First-principles data

Crystal; Symmetry; Functional; Atomic volume [Å³/atom]; experiment
A15 Nb3Si; Pm-3n; r2SCAN meta-GGA; 17; Nb3Si (Pm-3m): volume = 18.79 Å³/atom (diffraction)
Ti5SbTe2; I4/mcm; r2SCAN meta-GGA; 19; -
ThCu2Si2; I4/mmm; r²SCAN+rVV10; 16; -
Ba2OI2; Ibam; r²SCAN+rVV10; 35; -
CoTaTe2; P21/c; r²SCAN+rVV10; 23; volume = 22.21 Å³/atom (298 K, diffraction)
Na2BaV4N8; I4/mmm; r2SCAN meta-GGA; 13; -
LaMgSnF; P4/nmm; r2SCAN meta-GGA; 22; -
UPt3; R-3m; r2SCAN meta-GGA; 18; UPt3 (P63/mmc): volume = 17.62 Å³/atom (diffraction)
cadmium iodate; I-4; r²SCAN+rVV10; 15; Cd(IO3)2 (P212121): volume = 15.86 Å³/atom (diffraction)
ScOF; Fdd2; r2SCAN meta-GGA; 11; ScOF (P21/c): volume = 11.46 Å³/atom (diffraction)
UAl4; I4/mmm; r2SCAN meta-GGA; 20; -
CsCaBiF6; P21/m; DFT (PBE); 18; -